Calculated properties

compound & space group & method & shear modulus of elasticity [GPa] & modulus of elasticity [GPa] & lab value \\
\hline
Au$_3$CuTi$_4$ & P4mm, No. 99 & PBEsol & 69 & 182 & - \\
Ba$_3$FeN$_3$ & P6$_3$/m, No. 176 & r2SCAN & 21 & 53 & - \\
AlB$_6$Fe$_7$ & Amm2, No. 38 & r2SCAN & 157 & 381 & - \\
K2CuNbOTe3 & P21/c & r2SCAN & 9 & 23 & - \\
B2 IrAl & Pm-3m & r2SCAN & 131 & 335 & - \\
Al$_2$Au$_2$InSn & P$\bar{4}$m2, No. 115 & r2SCAN & 32 & 85 & - \\
Hf4Ge2Si4SbTe & Amm2 & r2SCAN & 74 & 181 & - \\
Al$_8$Hf$_3$Ni & C2/m, No. 12 & r2SCAN & 86 & 210 & - \\
FeSi$_2$Ti$_2$ & C2/m, No. 12 & r2SCAN & 99 & 243 & - \\
alpha-gallium(III) oxide & R$\bar{3}$c, No. 167 & r2SCAN & 104 & 271 & Ga2O3 (R-3c): Young's modulus = 283.4 GPa (film, (0001) face, nanoindentation); Ga2O3 (β, C2/m): shear modulus = 88 GPa (298 K, Voigt average of measured single-crystal stiffnesses) \\
K2Ba3Sb3 & P63/mcm & r2SCAN+rVV10 & 10 & 26 & - \\
Bi$_4$K$_5$LaTe$_{10}$ & C2/m, No. 12 & r2SCAN+rVV10 & 17 & 43 & - \\
Al$_2$CsIn$_2$Sb$_3$Te$_2$ & P$\bar{4}$m2, No. 115 & r2SCAN+rVV10 & 20 & 50 & - \\
SrLa2Co2O6 & C2/m & r2SCAN+U & 54 & 138 & - \\
K4SnS4 & P-43n & r2SCAN+rVV10 & 10 & 27 & - \\
Bi$_8$Ge$_3$O$_{18}$ & P1, No. 1 & r2SCAN & 11 & 31 & - \\
Cl$_6$MgZn$_2$ & Pmmn, No. 59 & r2SCAN+rVV10 & 9 & 24 & - \\
CaYSc2SiAs & P4/nmm & r2SCAN & 46 & 114 & - \\
Mn$_5$O$_8$ & Pmn2$_1$, No. 31 & r2SCAN+U & 57 & 152 & - \\
BiRu$_4$Sc$_3$ & Im$\bar{3}$m, No. 229 & r2SCAN+rVV10 & 75 & 197 & - \\
BiLu$_4$Sb$_3$ & Pm$\bar{3}$m, No. 221 & r2SCAN+rVV10 & 44 & 109 & - \\
KNi$_2$P$_4$ & I4/mmm, No. 139 & r2SCAN & 43 & 113 & - \\
Ge$_2$K$_2$O$_7$Zr & C2/c, No. 15 & r2SCAN+rVV10 & 44 & 109 & - \\
strontium indate & Pnma, No. 62 & r2SCAN & 72 & 185 & - \\
AuCu3-type uranium trialuminide & - & r2SCAN & 69 & 164 & - \\
Ba$_{15}$Ir$_4$Lu$_{15}$O$_{45}$Sc & P1, No. 1 & r2SCAN & 62 & 161 & - \\
Pt3Ag2Au4 & P-3m1 & r2SCAN+rVV10 & 39 & 110 & - \\
CuMo$_2$NbS$_6$ & Pnma, No. 62 & r2SCAN+rVV10 & 48 & 122 & - \\
lithium bismuthate & Pccn, No. 56 & r2SCAN & 57 & 143 & - \\
vanadium arsenide & I4$_1$md, No. 109 & r2SCAN+rVV10 & 90 & 212 & - \\
O$_3$TeZr$_2$ & Pcca, No. 54 & r2SCAN+rVV10 & 50 & 123 & - \\
RhBi & P4/nmm & r2SCAN & 11 & 28 & - \\